crystal  symmetry  case  method  remark  result  observed
orthorhombic TiTaMo4  Amm2  under uniaxial strain of +1.6% in the [001] direction  DFT (PBE)  -  theoretical bandgap energy 0.0 eV  -
monoclinic YTaO4  P21  -1% equibiaxial strain in (010)  HSE06@PBE  -  theoretical bandgap energy 5.0 eV  YTaO4 (phase not stated): optical gap 5.1 eV (undoped, absorption and luminescence spectra)
Cr3Si-type Nb3Os  -  under uniaxial strain of +2% in the [001] direction  DFT (PBE)  -  average volume per atom 17 Å³ per atom  unstrained Nb3Os (Pm-3n): volume 16.93 Å³/atom (diffraction)
TiO2  Pnma  +3% biaxial strain in the (010) plane  Buckingham (force field)  doubtful: it relaxed to a cell whose proportions differ from the given one's by over 8%  average volume per atom 18 Å³ per atom  unstrained TiO2 (P42/mnm): volume 10.39 Å³/atom (diffraction)
AlB2-type NbB2  P6/mmm  under uniaxial strain of +0.5% in the [1-100] direction  DFT (r2SCAN)  -  electronic density of states near the Fermi level (within about 0.2 eV) 0.326 states/eV per atom; Fermi velocity averaged over the Fermi surface 8.507 10⁵ m/s; strain energy 0.416 meV atom⁻¹; uniaxial tensile stress (negative in compression) 2.715 GPa  -
KScGa8  C2/m  -  PET-OMat-S (machine-learned potential)  -  average volume per atom 21 Å³ per atom  -
cubic diamond (C)  -  +1.5% equibiaxial strain in (001)  DFT (PBEsol)  without LO-TO splitting  highest optical phonon frequency at Γ 1281 cm-1  unstrained C (diamond, Fd-3m): highest zone-centre phonon 1332.3 cm⁻¹ (triply degenerate, only first-order mode, Raman)
trigonal Ge6S5Se  P-3m1  -  PET-OMAD-S (machine-learned potential)  -  bulk modulus B0 70 GPa  -
trigonal In4N3As  P3m1  -  DFT (PBE)  -  average volume per atom 19 Å³ per atom  -
W3Pt  Pm-3m  -  DFT (PBEsol)  -  ΔHf 0.0 eV/atom  -
moschelite (HgI)  -  -  hybrid DFT (HSE06)  -  theoretical bandgap energy 2.2 eV  band gap 2.37 eV (at 300 K, by optical absorption, on a single crystal)
hexagonal ScB7N8  P-6m2  -  r2SCAN+rVV10  -  electronic density of states near the Fermi level (within about 0.4 eV) 0.086 states/eV per atom  -
orthorhombic Mg2ZnHgSTe3  Pmm2  +0.5% equibiaxial strain in (001)  DFT (r2SCAN)  -  electron band mass 0.15 m0  -
Hf2ZrTiO8  P-42m  +1.5% biaxial strain in the (001) plane  hybrid DFT (HSE06)  -  theoretical bandgap energy 5.1 eV  -
cubic Sr2CrGeO6  Fm-3m  cell parameters taken from Sr2CrSnO6  r2SCAN+rVV10  -  net magnetization 0.2 Bohr magnetons per atom  -
orthorhombic CdHg2Zn2S5  Imm2  +0.75% equibiaxial strain in (010)  DFT (r2SCAN)  -  largest Hg–ligand distance in the first coordination shell 2.569 Å; ε⊥ (normal to the (010) plane) -0.673 %  -
TaAsCl  -  atomically thin sheet  DFT (r2SCAN)  -  softest optical mode frequency at q = 0 (negative if unstable) 92.74 cm-1  -
tetragonal TiMoCoAl5  P4/mmm  under uniaxial strain of +1% in the [100] direction  SevenNet-l3i5 (machine-learned potential)  -  strain energy 0.017 meV atom⁻¹; uniaxial tensile stress (negative in compression) 0.049 GPa  -
tetragonal Tl2CrMnCl6  P4/mmm  under uniaxial strain of -2% in the [100] direction  DFT (PBE)  -  average volume per atom 25 Å³ per atom  -
CuPt-ordered In2PAs  R3m  -  GFN1-xTB (tight binding)  -  average volume per atom 27 Å³ per atom  -
marcasite-type FeSe2  Pnnm  -  LDA+U  -  softest optical mode frequency at q = 0 (negative if unstable) 145.3 cm-1  -
tetragonal MgS3  P-421m  -  PET-OMat-S (machine-learned potential)  doubtful: it relaxed to a cell whose proportions differ from the given one's by over 8%  G_VRH 10.40 GPa; Young's modulus (Voigt–Reuss–Hill average) 25.91 GPa; elastic stiffness c11 81.26 GPa; elastic stiffness c12 45.14 GPa; elastic stiffness c13 -0.30 GPa; elastic stiffness c33 5.92 GPa  -
Ni2GeSi  Pmn21  -2% biaxial strain in the (010) plane  DFT (PBEsol)  -  electronic density of states near the Fermi level (within about 0.2 eV) 0.264 states/eV per atom; strain energy 7.478 meV atom⁻¹; average of the two in-plane principal stresses (tension taken as positive) -4.146 GPa  -
rhombohedral Au4In7Sb  R3m  -  SevenNet-0 (machine-learned potential)  -  elastic stiffness c44 5.08 GPa; νH 0.439; polycrystalline longitudinal sound velocity 2.417 km/s; transverse sound velocity vt of the polycrystalline aggregate 0.800 km/s; Debye temperature derived from elastic moduli 92.39 K  -
Au2In  P63/mmc  -  DFT-LDA  -  electronic density of states near the Fermi level (within about 0.2 eV) 0.249 states/eV per atom  -
orthorhombic Cd2CrO4  Fmmm  -  CHGNet 0.3.0 (machine-learned potential)  not the ground state; doubtful: it relaxed to a cell whose proportions differ from the given one's by over 8%  maximum zone-centre phonon frequency ω_max of the modelled cell 636.7 cm-1  -
orthorhombic WMoO6  Pmn21  +1% equibiaxial strain in (010)  r2SCAN+rVV10  -  electron band mass 0.95 m0  -
AgIn  Pm  +1.6% biaxial strain in the (001) plane  DFT (r2SCAN)  -  largest In–ligand distance in the first coordination shell 3.965 Å; ε⊥ (normal to the (001) plane) -2.212 %  -
tetragonal SnO2  I4/m  -  rigid-ion Morse (force field)  -  average volume per atom 15 Å³ per atom  SnO2 (P42/mnm): volume 11.92 Å³/atom (diffraction)
ceria (CeO2)  Fm-3m  +4.5% shear strain between [110] and [001]  DFT (r2SCAN)  -  theoretical bandgap energy 2.2 eV  unstrained CeO2 (cubic, Fm-3m): band gap 3.2 eV
NiAs-type CrSb  -  -  DFT (PBEsol)  -  average volume per atom 19 Å³ per atom  volume 19.88 Å³/atom (diffraction)
rhombohedral Ga5Al2P2As5  R3m  -  GFN1-xTB (tight binding)  -  G_VRH 31.73 GPa; Young's modulus (Voigt–Reuss–Hill average) 81.00 GPa; elastic stiffness c11 109.1 GPa; elastic stiffness c12 39.83 GPa; elastic stiffness c13 32.72 GPa; elastic stiffness c33 114.9 GPa  -